1. GaP: MS2 mean atomic volume 20.2 A^3/atom; vs expt.: volume 20.24 Å³/atom (diffraction)
2. double perovskite Rb2AgSbCl6, +2.4% (111) biaxial strain: PBEsol mean atomic volume 29.4 A^3/atom
3. MgCdSn2O6 (Pmn21), +1.5% biaxial strain in the (001) plane: PBEsol mean atomic volume 11.8 A^3/atom
4. TiTaNbRu3 (Pmm2): SevenNet-l3i5 (machine-learned potential) mean atomic volume 15.8 A^3/atom